La₂CoMnO₆ (lanthanum cobalt manganese oxide) (#12) / r²SCAN / net moment: 0.6 μB per atom [expt.: La2CoMnO6 (P21/c): saturation moment per atom 0.568 μB (powder, 5 K, vibrating-sample magnetometry at 5 T)]
defect chalcopyrite ZnGa2Te4 (I-4) / a model fitted to full electron-phonon transport (PBEsol, on bands fitted to HSE06's, with spin-orbit coupling) / best power factor with holes, as a mean over directions, by a model fitted to full matrix elements: 14 μW/(cm K²)
MgZn₂Se₃ (magnesium zinc selenide) (#9) / r2SCAN+rVV10 / density: 4.60 g/cm³ / energy above competing phases: 20 meV/atom / cohesive energy: 3.24 eV/atom
Ca₃Ga₄O₉ (calcium gallium oxide) (#35) / r2SCAN+rVV10 / volume: 13 Å³ per atom [expt.: volume 13.39 Å³/atom (diffraction)]
Sr6Mg23 (Fm-3m) / r²SCAN / energy of formation: -0.1 eV per atom
Ca₂ZrTiSi₂O₁₀ (#2) / r²SCAN / net moment: 0.0 μB per atom
Ca₄Ta₂O₉ (calcium tantalum oxide) (#165) / r²SCAN / density: 5.48 g/cm³ / energy above competing phases: 16 meV/atom / cohesive energy: 6.65 eV/atom
HfTa2N (P4/nmm) / G0W0@r2SCAN / lifetime of electrons at 2 eV by G0W0: 6.3 fs / inelastic mean free path of electrons at 2 eV by G0W0: 3.3 nm / inelastic mean free path of electrons at 5 eV by G0W0: 0.7 nm / lifetime of holes at 2 eV by G0W0: 3.8 fs / inelastic mean free path of holes at 2 eV by G0W0: 1.14 nm
Cu3Ag (P4/nmm) / r²SCAN / spin polarisation of the current, negative for the minority spin: 0.00 % / lowest plasma frequency of any direction: 8.38 eV / highest plasma frequency of any direction: 8.73 eV / resistivity times mean free path: 7.7 10⁻¹⁶ Ω m² / resistivity times mean free path, along the best axis: 7.3 10⁻¹⁶ Ω m² / resistivity times mean free path, along the worst axis: 8.6 10⁻¹⁶ Ω m²
La₆WO₁₂ (lanthanum tungsten oxide) (#148) / HSE / theoretical band gap: 4.7 eV
PbSnS₂ (lead tin sulfide) (#26) / perturbation theory (r2SCAN) / electronic permittivity, as AMSET was given it: 11.9
LiSc3O4 (I4/mmm), spin-orbit: if heavy / phonons alone in r2SCAN, at 300 K / phonon-limited resistivity at 300 K in r2SCAN, with any correction for spin-orbit coupling: 18.13 μΩ cm / mean free path of electrons at 300 K in r2SCAN, with any correction for spin-orbit coupling: 7.1 nm
Y₃AlS₆ (yttrium aluminum sulfide) (#36), (110) face / r2SCAN+rVV10 / ionization potential: 6.0 eV
D022 TiAl₃(001) surface (#139) / r²SCAN / surface energy: 1.9 J/m²
CaSnGeO₅ (#15) / DD-r2SCANH with spin-orbit coupling / excess of the least direct gap over the band gap by DD-r2SCANH: 0.02 eV
Sn₄P₃ (tin phosphide) (#166) / optB86b-vdW / theoretical band gap: 0.0 eV
MgSb2Te4 (R-3m) / rev-vdW-DF2 / energy of formation: -0.3 eV per atom
La5IrS4 (I4/mmm) / r²SCAN / bulk modulus: 80 GPa
HfSiS (#129) / r²SCAN / shear modulus: 98 GPa / Young's modulus: 239 GPa
Nb₂S (niobium sulfide) (#12) / linear response in r2SCAN / electron-phonon coupling λ: 0.62
intermetallic LiSc₂Ir (#225) / r²SCAN / energy of formation: -0.7 eV per atom
Y₈As₃S₄ (#12) / r²SCAN / resistivity at 300 K: 45 μΩ cm
Li₃VSe₄ (lithium vanadium selenide) (#215) / r2SCAN+rVV10 / theoretical band gap: 1.7 eV
Hf₂NbSi₂ (hafnium niobium silicide) (#127) / r²SCAN / volume: 17 Å³ per atom